DFT results

compound  space group  system  expt.  theory  remark  result
orthorhombic SnAs3  Pmm2, #25  -  -  HSE06  -  lowest optical phonon at the zone centre (negative if imaginary) -120.1 cm⁻¹
Mg4RhPd2Au  R-3m  +2% uniaxial strain along [0001]  -  PET-MAD-S 1.6 (machine-learned potential)  without LO-TO splitting  highest zone-center phonon 292 cm⁻¹
Mg2TiRh4In  P4/mmm  -  -  LAK  -  volume 15.7 Å³ per atom
tetragonal GaIn2AsSb2  P-4m2, #115  4 GPa  -  PET-MAD-S 1.6 (machine-learned potential)  without LO-TO splitting  highest zone-center phonon 239 cm⁻¹
hexagonal Ga5IrTi3  P-62m, #189  -  -  HSE06  -  volume 15.7 Å³ per atom
KFeO3  R3  -  -  BEEF-vdW  -  formation energy -1.31 eV per atom
monoclinic Zn2PbSnSeTe3  Pm, #6  -  -  r²SCAN+rVV10  -  formation energy -0.42 eV per atom
rhombohedral ordered Mg0.75Zn0.25O  R-3m, #166  -  -  rSCAN  -  formation energy -2.69 eV per atom
monoclinic Bi2Ba2O2S3  C2/m, #12  (100) biaxial strain, ε∥ = -2.25%, ε⊥ = 0  -  PBEsol  -  static dielectric constant 30.4
L12 Pt3Cr  Pm-3m, #221  under biaxial strain of -0.75% in the (001) plane  unstrained Pt3Cr (Pm-3m): ordered moment 2.88 μB (for Cr, polarized neutron diffraction)  r2SCAN  -  density of states within about 0.2 eV of the Fermi level 1.230 states/eV per atom; spin polarisation near the Fermi level 50.77 %; largest spin moment on one atom 3.158 μB; energy relative to the unstrained cell 1.632 meV/atom; mean in-plane stress, positive in tension -2.503 GPa
orthorhombic Al3PtRhRu  Amm2, #38  under biaxial strain of +1.5% in the (001) plane  -  r2SCAN  -  longest distance from Rh to its first shell of neighbours 3.131 Å; strain normal to the (001) plane -1.201 %
rhombohedral Pb3CrSeTe3  R3m, #160  -  -  HSE06  -  magnetic moment 0.50 μB per atom